Simulation summary

At the DFT-PBEsol level, LiBiO3 [R-3] shows a bulk modulus B0 of 64 GPa.
At the DFT-PBEsol level, ScLuO₃ [P3m1, #156] shows an electron effective mass m* of 0.97 m_0.
According to MACE-MPA-0 (machine-learned potential), HfZrN₂O [Cm, #8] (biaxial ε∥ = +3%, (010) plane) has a volume of 12.8 Å³/atom.
According to PET-OMAD-S (machine-learned potential), natrite (Na₂CO₃) (biaxial ε∥ = +1.5%, (001) plane) has a volume of 11.7 Å³/atom. As measured, unstrained Na2CO3 (C2/m) has a volume of 11.39 Å³/atom (110 K, diffraction).
At the DFT (LDA) level, zinc-blende GaP [F-43m] shows a VRH Poisson's ratio of 0.245, a Vickers hardness predicted by an empirical model of 8.387 GPa, a polycrystalline longitudinal sound velocity of 6.214 km/s, a transverse elastic wave velocity in the polycrystal of 3.610 km/s and a Debye characteristic temperature from elastic data of 442.2 K. Experimentally, it has a Poisson's ratio of 0.305 (298 K), a Knoop hardness of 9.5 GPa, a longitudinal speed of sound of 6.3 km/s, a transverse speed of sound of 3.75 km/s and a Debye temperature of 446 K (sphalerite).
At the DFT-PBEsol level, TaW5Mo2 [Pm] shows a volume of 15.8 Å³/atom.
According to DFT-PBE, CdS [P6₃/mmc, #194] has a computed Eg^dir of 0.541 eV. Experimentally, CdS (wurtzite, P63mc) has a band gap of 2.5 eV.
At the DFT (LDA) level, Pb₂MgIrO₆ [Fm3̄m, #225] shows a volume of 12.0 Å³/atom.
At the DFT-PBE level, CsSrI₃ [Pm3̄m, #221] shows an electron effective mass m* of 0.34 m_0.
At the WC level, SnSi3O8 [Fmm2] (at 4 GPa) (remark: doubtful) shows a hole eff. mass (directional harmonic avg.) of 1.957 m_0.
At the DFT-PBE level, β-quartz SiO₂ (under uniaxial strain of +4.5% in the [11̄00] direction) shows a computed band gap of 5.38 eV. In experiments on unstrained SiO2 (phase not stated), the band gap is 9.0 eV (300 K).
At the DFT-PBEsol level, T′-La2CuO4 [I4/mmm] (+0.5% uniaxial strain along [100]) shows a volume of 14.0 Å³/atom. When unstrained La2CuO4 (Cmce) is measured, the volume is 13.58 Å³/atom (diffraction).
According to DFT-PBEsol, Hf₃VC₂N₂ [R3m, #160] has a volume of 11.0 Å³/atom.
According to DFT-PBEsol, La2FeTiS6 [Fm-3m] has a length of lattice vector a of 9.081 Å, a calculated density of 5.090 g/cc, a ⟨dNN⟩ of 2.417 Å, a shortest La–neighbor distance in the first coordination shell of 3.211 Å and a maximum first-shell bond length around lanthanum of 3.211 Å.
According to DFT-PBE, AuGaAl [F4̄3m, #216] (in the CuGaAl lattice) has a DOS near EF (about ±0.2 eV) of 0.260 states/eV per atom and a ⟨vF⟩ of 12.03 10⁵ m/s.
At the RPBE level, NiCu₅ [P4/mmm, #123] shows a volume of 12.2 Å³/atom.
At the DFT-HSE06 level, a 2D sheet of Bi₃AsSe₃Te₃ (remark: doubtful) shows an EA of 4.66 eV.
According to DFT-PBE, ordered Si₀.₅Ge₀.₅ [P6̄m2, #187] (biaxial ε∥ = +0.8%, (101̄0) plane) has a volume of 22.4 Å³/atom.
At the DFT-PBEsol level, Nb₂O₅ [Cmmm, #65] shows a computed band gap of 1.50 eV. Measurements on Nb2O5 (amorphous) find a band gap of 3.4 eV.
According to PBE+D3(BJ), Ga2TeSe [P-6m2] (P-6m2 order with 5% unlike pairs) has a hole eff. mass (directional harmonic avg.) of 0.145 m_0 and a configurational energy relative to the ordered P6̄m2 structure containing 30% unlike pairs of -0.334 meV/atom.
According to DFT (LDA), ordered Ga₀.₂₅Al₀.₇₅N [P3m1, #156] (+1.6% strain along the [0001] axis, no transverse cell relaxation) has a ⟨dNN⟩ of 1.899 Å, a shortest Al–neighbor distance in the first coordination shell of 1.892 Å and a maximum first-shell bond length around aluminum of 1.906 Å.
At the DFT-r2SCAN level, SnReTe₄ [P2/m, #10] shows a ΔHf of 0.01 eV/atom.
At the DFT-r2SCAN level, Cd4ZnS3Se2 [R3m] (+0.8% biaxial strain in the (0001) plane) shows a volume of 25.8 Å³/atom.
According to DFT (LDA), ordered Mg₀.₅Zn₀.₅SiN₂ [P2₁, #4] has an electron effective mass m* of 0.36 m_0.
According to GW (G0W0 from PBE), Nowotny–Juza LiZnP (biaxial ε∥ = -1%, (001) plane) has a computed Eg^dir of 2.289 eV.
At the PET-OMAD-S (machine-learned potential) level, ordered Hg₀.₅Zn₀.₅Se₀.₂₅S₀.₂₅Te₀.₅ [Pmm2, #25] shows a volume of 27.3 Å³/atom.
According to DFT-PBE, HfMoCN [P3m1, #156] has a length of lattice vector a of 3.000 Å, a lattice constant c of 5.780 Å, a calculated density of 11.08 g/cc and a ⟨dNN⟩ of 2.218 Å.
At the DFT (LDA) level, Pb₂ZrSnO₆ [P4/mmm, #123] shows an electron effective mass m* of 0.27 m_0.
At the PET-OMAD-S (machine-learned potential) level, B2 NiAl [Pm3̄m, #221] shows a shear modulus (VRH average) of 61.54 GPa, a Hill Young's modulus EH of 163.1 GPa, a single-crystal elastic constant C11 of 187.7 GPa, a single-crystal elastic constant C12 of 139.6 GPa and a single-crystal elastic constant C44 of 113.2 GPa. In experiments on NiAl (Pm-3m), the shear modulus is 71.5 GPa (polycrystal, 295 K), the Young's modulus is 188 GPa, the C11 is 211.5 GPa (single crystal), the C12 is 143.2 GPa (single crystal) and the C44 is 112 GPa (B2, single crystal, 298 K).
At the B3LYP level, ordered Ba₀.₅Ca₀.₅HfO₃ [P4/mmm, #123] (in the SrCaHf₂O₆ lattice) shows a computed band gap of 5.59 eV.
At the DFT-PBEsol level, CeRuPO [P4/nmm] (at 20 GPa) (remark: doubtful) shows a total magnetic moment per atom of 0.00 μB per atom. In the lab, CeRuPO (tetragonal ZrCuSiAs type, P4/nmm) at ambient pressure shows a saturation moment per atom of 0.3 μB (single crystal, in a saturating field, in the basal plane, magnetization).
At the SevenNet-l3i5 (machine-learned potential) level, ordered CaZr₀.₅Ti₀.₅O₃ [Fm3̄m, #225] shows a volume of 13.0 Å³/atom.